Computed values

Calculations on a neutral C vacancy (site 5 of 7) in Hf3TaNb3C7 [Cm] (42-atom cell, from the pure elements) with r2SCAN+D3(BJ)+SOC (remark: doubtful: it includes the strain energy of another functional's geometry) yield an E_f of 0.86 eV. Calculations on Co_{Pt} in Pt2Ta [I4/mmm, #139] (1/18 substitution) with SOGGA11 yield a density of states within about 0.4 eV of the Fermi energy of 0.366 states/eV per atom. Calculations on an antifluorite GeMg2(110) slab [Fm-3m, #225] (11.2 Å thick film) with HSE06 yield an electron affinity of 3.55 eV. With PBEsol, we obtain for a (11-20) film of BaSr2Cu (about 9 Å thick (on the ordered crystal's own axes), with K for the outermost Ba) a mean nearest-neighbour distance of 3.304 Å, a vertical distance between the top and bottom atoms of 7.371 Å and a distance from a substituted site to the nearest host atom in the film of 4.447 Å. Calculations on the (0001) surface of trigonal Na3InCl6 [P-31c] (18.5 Å film) with HSE06 yield an electron affinity of 4.05 eV. With WC, we obtain for Va_{Pd}^0 (next to 5 Pd, 8 Sc and 1 Zn) in Pd3Sc4Zn [P4/mmm, #123] (32-site supercell) a density of states within about 0.4 eV of the Fermi energy of 0.809 states/eV per atom. Calculations on Se substituting for Al in delafossite CuAlO2 [R-3m] (1 in 7) with optB88-vdW yield a computed electronic gap between occupied and empty levels of 0.538 eV. Calculations on La6NS2Se3 [C2/m, #12] with r2SCAN+SOC yield a density of states within about 0.4 eV of the Fermi energy of 0.418 states/eV per atom. Calculations on Si_{Al} in Al2CaSe4 [Cccm, #66] (1/12 substitution) with MS0 (remark: doubtful: it includes the strain energy of another functional's geometry) yield a substitution energy E_sub of 3.24 eV. Calculations on an AgAlO2(110) slab [I-42d, #122] (8.7 Å thick film) with HISS (remark: doubtful: it includes the strain energy of another functional's geometry) yield a surface formation energy of 1.48 J/m^2. As measured, Ga0.25Al0.75N (alloy, P63mc) has a band gap of 5.2 eV (film, doped, 295 K, photoluminescence). With HSE06, we obtain for Ge_{Ga} in ordered Ga0.25Al0.75N [P2_1, #4] (1/4 substitution) a computed widest DOS gap near the Fermi level EF of 4.295 eV and a computed electronic gap between occupied and empty levels of 0.000 eV. Calculations on a Fr2I4Sn(100) slab [I4/mmm, #139] (9.2 Å thick film) with PET-MAD-S 1.6 (machine-learned potential) yield a surface formation energy of 0.15 J/m^2.